First-principles data

[vdW-DF-C09] BaCaF4 in Cmc2_1, No. 36: conduction-band effective mass = 0.61 m_0
[r2SCAN meta-GGA] TaNbSiC3 in P3m1, on the lattice of TaCrSiC3 (remark: without LO-TO splitting): ω_max(Γ) = 822 cm-1
[r2SCAN meta-GGA] Pb3S2BrCl in Cm, No. 8: mean atomic volume = 33 Å^3/atom
[PET-OMAD-S+D3(BJ) (machine-learned potential)] HfZr2S2Se4 in P3m1, No. 156, (0001) in-plane biaxial strain of +1.5% (remark: without LO-TO splitting): ω_max(Γ) = 319 cm-1
[rVV10] CoSn2I6 in C2/m, No. 12: min. optical phonon freq. at Γ (imag. as negative) = 15.90 cm-1
[HSE06 hybrid DFT] TiVGe4 in F222, No. 22: ΔH_f = -0.3 eV atom⁻¹
[PET-OMat-S (machine-learned potential)] MgIr3 in Imm2, No. 44, under 6 GPa (remark: without LO-TO splitting): ω_max(Γ) = 354 cm-1
[r2SCAN meta-GGA] TiNb2Al9 in Fmmm, No. 69: mean atomic volume = 16 Å^3/atom
[r2SCAN meta-GGA] Ba3NiO4 in R-3c, No. 167: ΔH_f = -2.4 eV atom⁻¹
[MACE-MPA-0+D3(BJ) (machine-learned potential)] Rb2Cu2SSe in Amm2, No. 38: K_0 = 19 GPa
[DFT (PBEsol)] TiVC2 in R3m, No. 160: mean atomic volume = 10 Å^3/atom
[SevenNet-l3i5 (machine-learned potential)] MnFeInGa in Pmmm, No. 47, -3% equibiaxial strain in (010), other strain components zero (remark: doubtful: it relaxed to a cell whose proportions differ from the given one's by over 8%): min. optical phonon freq. at Γ (imag. as negative) = 100.5 cm-1
[r2SCAN+rVV10] NaSnBr3 in Cmc21: min. optical phonon freq. at Γ (imag. as negative) = 30.08 cm-1
[DFT-LDA] HfNi2Si2 in I4/mmm, at 10 GPa: mean atomic volume = 12 Å^3/atom
[EAM (force field)] MoPd2Au2 in P-3m1, No. 164: VRH shear modulus G = 31.52 GPa, polycrystalline Young's modulus (Hill) = 88.46 GPa, elastic stiffness constant C11 = 197.5 GPa, elastic stiffness constant C12 = 134.6 GPa, elastic stiffness constant C13 = 118.0 GPa, elastic stiffness constant C33 = 237.9 GPa
[MS0] MoTiSe2Te2 in P2/m, No. 10 (remark: doubtful: it includes the strain energy of another functional's geometry): ΔH_f = -0.5 eV atom⁻¹
[HSE06 hybrid DFT] CaF2-type NiSi2, (110) in-plane biaxial strain of -2.25%: min. optical phonon freq. at Γ (imag. as negative) = 303.7 cm-1
[r2SCAN meta-GGA] NaAlNH in P6_3mc, No. 186: min. optical phonon freq. at Γ (imag. as negative) = 107.0 cm-1
[rev-vdW-DF2] Hg3S2Se in C2/c, No. 15: directionally averaged hole effective mass (harmonic mean) = 0.671 m_0
[PET-MAD-S 1.6 (machine-learned potential)] B4AlPSb4 in R3m, No. 160 (remark: without LO-TO splitting): ω_max(Γ) = 721 cm-1
[DFT (PBEsol)] KScTe2 in R3m, No. 160: mean atomic volume = 31 Å^3/atom
[PBEsol+SOC] M'-type GdTaO4, (001) in-plane biaxial strain of -1%: net magnetic moment μ = 1.2 μB per atom; vs expt.: unstrained GdTaO4 (C2/c): saturation moment per atom 1.147 μB (powder, saturating magnetisation at 2 K and 9 T)
[r2SCAN meta-GGA] NiCuSb2 in P-3m1, No. 164: near-Fermi-level density of states (DOS, window half-width ≈ 0.2 eV) = 0.359 states/eV per atom, average band velocity magnitude at E_F = 7.683 10⁵ m/s
[r2SCAN meta-GGA] Ca2GaSbO6 in I4/m, No. 87: mean electronic dielectric constant ε_∞ = 3.890, isotropically averaged refractive index n(λ → ∞) = 1.972, birefringence Δn (n_e − n_o) = 0.019
[MACE-MPA-0+D3(BJ) (machine-learned potential)] PbBi2SnO6 in R3, No. 146: min. optical phonon freq. at Γ (imag. as negative) = 75.01 cm-1
[r2SCAN meta-GGA] PbTi2O5 in Pmmn, No. 59: a-axis lattice constant = 3.744 Å, unit cell dimension b = 11.59 Å, c = 5.072 Å, density = 5.781 g/cm^3, average nearest-neighbor distance = 1.907 Å, shortest bond length from Ti to its first coordination sphere = 1.704 Å
[r2SCAN meta-GGA] LiAgAl2Te2Se2 in C2: ΔH_f = -0.8 eV atom⁻¹
[r2SCAN meta-GGA] CuAl2Se4 in P-42m: a-axis lattice constant = 5.295 Å, c = 5.838 Å, density = 4.397 g/cm^3, average nearest-neighbor distance = 2.401 Å
[r2SCAN+D4] B6PAs3Sb2 in P3m1, No. 156: mean atomic volume = 15 Å^3/atom
[r2SCAN+rVV10] SrZn3Al in I4mm, No. 107: near-Fermi-level density of states (DOS, window half-width ≈ 0.2 eV) = 0.432 states/eV per atom
[r2SCAN meta-GGA] Hf2MoPd in Cmmm: mean atomic volume = 18 Å^3/atom
[DFT (PBEsol)] Cd2Zn3Se3Te2 in R3m, No. 160, (11-20) in-plane biaxial strain of +0.5%: min. optical phonon freq. at Γ (imag. as negative) = 25.16 cm-1